Computed values

BiAlPt2ZrHf in I-4 by PET-MAD-S 1.6 (machine-learned potential) => polycrystalline transverse sound velocity 2.025 km s⁻¹, Debye temperature from elastic wave velocities 244.0 K
CdTe in Pnma, (110) slab, film thickness 7.9 Å by DFT-r2SCAN => E_vac − E_VBM 5.42 eV; vs lab value: CdTe (F-43m): ionisation energy = 5.78 eV ((110) face)
FePt3 in P63/mmc, neutral Pt vacancy, 24-atom cell, Pt-rich by PET-OMat-S (machine-learned potential) => defect formation enthalpy ΔHf 1.32 eV
IrI3 in C2/m by r2SCAN+rVV10 => hole conductivity effective mass (directional harmonic mean) 1.349 m0
B1 GaP, neutral phosphorus antisite on the gallium site, 32-atom simulation cell by DFT-r2SCAN => mean radial shift ⟨Δr⟩ of the defect's first neighbours (negative if inward) -0.123 angstrom, maximum host-atom displacement 0.123 angstrom
AlGaS3 in R32, selenium at the sulfur position (site 1 of 2), 1 out of 24 by DFT-r2SCAN => ΔE_sub 0.52 eV
ZnBa2H6 in Fmmm by DFT-PBEsol (remark: doubtful: it relaxed to a cell whose proportions differ from the given one's by over 8%) => calculated bandgap energy 1.46 eV
InZrSc2 in I4/mmm by DFT-HSE06 => density of electronic states g(E) within roughly 0.2 eV on either side of the Fermi level 1.151 states/eV per atom, ⟨vF⟩ 2.606 10⁵ m/s
Ni2SrF6 in C2/m by DFT-r2SCAN => calculated bandgap energy 3.35 eV
NiMoNb2 in P4/mmm, titanium at the niobium position, 1 out of 16 by r2SCAN+SOC => density of electronic states g(E) within roughly 0.4 eV on either side of the Fermi level 0.818 states/eV per atom
HfSe in I41md, (100) slab, film thickness 10.6 Å by TASK => CBM depth below vacuum 3.64 eV
SrRh2Zn2 in I4/mmm, (100) surface, 4.3 Å film by DFT-PBEsol => density of electronic states g(E) within roughly 0.2 eV on either side of the Fermi level 0.652 states/eV per atom
Sc2Ti2CBi2 in I4/mmm, (001) slab, film thickness 7.4 Å by DFT-r2SCAN => vacuum work function 3.05 eV
chalcopyrite AlCuS2, gold at the aluminum position, 1 out of 8 by revM06 (remark: doubtful) => total spin moment ms of the cell 0.000 μB
Ni4Ta3 in I4/mmm, (100) slab, film thickness 4.7 Å by DFT-PBEsol => vacuum work function 4.23 eV
Sc3C2Sb in P63/mmc, tungsten at the scandium position (3-fold site), 1 out of 18 by r2SCAN-L (remark: doubtful: it includes the strain energy of another functional's geometry) => ΔE_sub -0.31 eV
Zn3AsCl3 in Pm by evGW@r2SCAN => calculated largest Eg near the Fermi energy 3.004 eV, calculated HOMO-LUMO energy gap ΔEHL 3.004 eV
Hg6CdTe7 in P1, neutral cadmium antisite on the mercury site (site 4 of 6), 28 atoms per supercell, pure elements as reference by mBEEF (remark: doubtful: it includes the strain energy of another functional's geometry) => defect formation enthalpy ΔHf -0.55 eV
TiNb2Al2 in P4/mbm by DFT-PBEsol => density of electronic states g(E) within roughly 0.4 eV on either side of the Fermi level 0.774 states/eV per atom
SnAuAg2 in P4/mmm by DFT-PBEsol => density of electronic states g(E) within roughly 0.4 eV on either side of the Fermi level 0.308 states/eV per atom
Mo3W2Ta4 in P-3m1 by PET-OMat-S (machine-learned potential) => compression modulus 234 GPa
TaWMo4Al2 in R-3m, Hf substituting for Ta, 1 in 4 by MS-PBEl => density of electronic states g(E) within roughly 0.4 eV on either side of the Fermi level 0.965 states/eV per atom
PtPS in P213 by DFT-PBEsol => formation energy from the elements -0.53 eV atom⁻¹
PdBaGe2 in R-3m by DFT-r2SCAN => lattice parameter a 4.307 angstrom, c lattice constant 17.85 angstrom